Calculated properties

Formula; Space group; System; Method; Remark; Result; lab value
MoS2, doped with 10^20.55 cm⁻³ Nb, grown at 1100 °C with anion share 0.7; -; -; r²SCAN; -; "decimal logarithm of the hole number density per cubic centimetre 20.55; acceptor binding energy 0.0980 eV; dopant supersaturation -0.197 eV"; -
cobalt aluminum oxide (Co3AlO6); R3, #146; (10-14)-oriented surface, ISPIN = 1; r2SCAN; may be polar; surface energy per unit area 2.69 J/m²; -
Cd5O8H6; R-3m, #166; -; r²SCAN+rVV10; -; magnetic moment 0.00 μB/atom; -
Si: the Si(001) surface with 1 As, 2 Cl and 2 H added, structure b7cac4; -; -; PBEsol; -; energy relative to the initial configuration -4.35 eV; -
As-doped (10^16.6 cm⁻³) ZnTe alloyed with 10% CdTe and grown at 500 °C with an anion share of 0.5; -; -; r²SCAN; an upper limit; compensating charge density (log10 of the value in cm⁻³) 12; -
CdI2-type hafnium ditelluride; -; -; r²SCAN+D4; -; "density 7.62 g/cm³; energy relative to competing phases -133 meV atom⁻¹; DOS(E_F) 0.10 per eV per atom"; -
Cu/Ru(0001) surface (T = 80 °C, p = 100 Pa); -; -; PBE; counted from water less hydrogen; ΔE_O 0.66 eV; -
BaHfB2O6; R-3c, #167; -; r2SCAN; -; V/N 13.0 Å³/atom; BaHfB2O6 (R3c): volume = 13.00 Å³/atom (295 K, diffraction)
Na2ThP2; P-3m1; -; PBE; -; "density 4.56 g/cm³; energy relative to competing phases -6 meV atom⁻¹; E_coh 3.96 eV atom⁻¹"; -
CuHgCl3; C2/c; -; HSE06; -; calculated band gap 1.27 eV; -
lanthanum yttrium aluminum oxide (LaYAl2O6); Imm2, #44; -; r2SCAN; -; V/N 10.6 Å³/atom; -
potassium lutetium oxide (KLuO2); R-3m, #166; -; r2SCAN; -; "density 6.68 g/cm³; energy relative to competing phases -169 meV atom⁻¹; E_coh 5.70 eV atom⁻¹"; -